Calculated properties

Y2TiAlO6 (P4/mmm)
functional: DFT-r2SCAN
density: 5.359 g/cm³
mean distance to the nearest neighbour: 2.017 Å
lattice constant a: 5.331 Å
lattice constant c: 3.801 Å
mean distance from the Y site to its 12 nearest neighbours: 2.673 Å

InTe (P6_3/mmc), under 1.5 GPa
functional: DFT (LDA)
remark: doubtful: it includes the strain energy of another functional's geometry
enthalpy relative to the R3m structure: 5.32 meV/atom

CaSrNb2O6 (P4/mmm)
functional: DFT-PBEsol
volume: 12.8 Å³/atom

C40 WSi2
functional: DFT-HSE06
calculated band gap: 0.46 eV
experimental value: WSi2 (hexagonal, P6222): band gap 0.4 eV (film, from temperature dependence of resistivity, resistivity versus temperature)

alpha-Ti (P63/mmc)
functional: PET-OMAD-S (machine-learned potential)
volume: 16.7 Å³/atom
experimental value: volume 17.66 Å³/atom (diffraction)

Ag2CdGeS4 (Pmn21)
functional: DFT-PBEsol
calculated band gap: 0.50 eV
experimental value: Ag2CdGeS4 (orthorhombic): band gap 2.32 eV

WVS4 (P-6m2), biaxially strained by -2% in the (0001) plane
functional: DFT-PBE
net magnetic moment: 0.12 μB/atom

InAl2P3 (P3m1), uniaxial [1-100] strain of +2%
functional: LAK
volume: 22.9 Å³/atom

Bi3SbTe6, sheet
functional: rev-vdW-DF2
remark: doubtful
electron affinity: 4.59 eV

LuInGa2O6 (P-3m1)
functional: SevenNet-l3i5 (machine-learned potential)
shear modulus (Hill average): 73.17 GPa
Young's modulus (Hill average): 191.5 GPa
elastic constant C11: 250.1 GPa
elastic constant C12: 123.5 GPa
elastic constant C13: 127.8 GPa
elastic constant C33: 245.4 GPa

cristobalite-type BPO4 (I-4), uniaxial [100] strain of +1%
functional: PBE+D3(BJ)
remark: doubtful
hole mass (harmonic mean over directions): 2.277 m_e

Mg2SSe (P4/mmm), uniaxial [110] strain of -1.5%
functional: HSE06@PBE
calculated smallest direct gap: 3.280 eV

wurtzite BP (P63mc)
functional: HSE03
calculated smallest direct gap: 3.431 eV
experimental value: BP (F-43m): smallest direct gap 4.25 eV (film, photo- and electroreflectance)

K3ZnH5 (I4/mcm), biaxially strained by +1.5% in the (100) plane
functional: PET-OMat-S (machine-learned potential)
volume: 18.1 Å³/atom
experimental value: unstrained K3ZnH5 (I4/mcm): volume 17.83 Å³/atom (diffraction)

NbZrSi2O8 (I-4m2), +3.6% uniaxial strain along [001], other dimensions held
functional: DFT-PBE
density of states within about 0.4 eV of the Fermi level: 0.279 states/eV per atom

CdPtCl6 (R-3m)
functional: PET-MAD-S 1.6+D3(BJ) (machine-learned potential)
volume: 29.9 Å³/atom

CdSb (Pbca)
functional: r2SCAN+rVV10
volume: 29.0 Å³/atom
experimental value: volume 28.46 Å³/atom (diffraction)

Al3Te4 (Fd-3m)
functional: DFT-r2SCAN
volume: 28.1 Å³/atom

Pb3HfZr2O9 (P3m1), +3% (0001) biaxial strain, out-of-plane dimension fixed
functional: DFT-PBEsol
mean distance to the nearest neighbour: 2.128 Å
shortest distance from Hf to its first shell of neighbours: 2.046 Å
longest distance from Hf to its first shell of neighbours: 2.197 Å

Ca2SnO4 (P21/c)
functional: RPBE
remark: doubtful: it includes the strain energy of another functional's geometry
formation energy: -2.19 eV/atom

CoCu (P-6m2), biaxially strained by +0.8% in the (10-10) plane
functional: DFT-PBE
calculated band gap: 0.00 eV

Mg4VN4 (P-43m), spin polarisation off
functional: LAK
volume: 12.2 Å³/atom

SiS2-type BeI2
functional: r2SCAN+D3(BJ)
volume: 34.5 Å³/atom
experimental value: volume 34.29 Å³/atom (diffraction)

BaSrRu2O6 (P4/mmm)
functional: SevenNet-0 (machine-learned potential)
bulk modulus: 142 GPa